First-principles data

We ran PBEsol on the (10-10) facet of alpha-hafnium (5.5 Å film) and found that its calculated energy gap is 0.00 eV. Experimentally, bulk Hf (hcp, P63/mmc) has a band gap of 0 eV (a metal, no gap).
When Ca3GeO in Imma is calculated with PBEsol (remark: doubtful: the gap is so narrow that the bands may be crossed or inverted), the calculated energy gap is 0.04 eV. In the lab, it shows an optical gap of 0.8 eV (from a Tauc plot for a direct gap, at room temperature, by diffuse reflectance, on a pressed powder).
When orthorhombic germanium monosulfide is calculated with LDA, the calculated energy gap is 0.99 eV. Experiment gives it a band gap of 1.8 eV (300 K).
We ran HSEsol on MgZn3O4 in R3m and found that its calculated energy gap is 2.71 eV. In experiments on Mg0.25Zn0.75O (alloy, wurtzite, P63mc), the band gap is 3.8 eV (film, 300 K, optical absorption).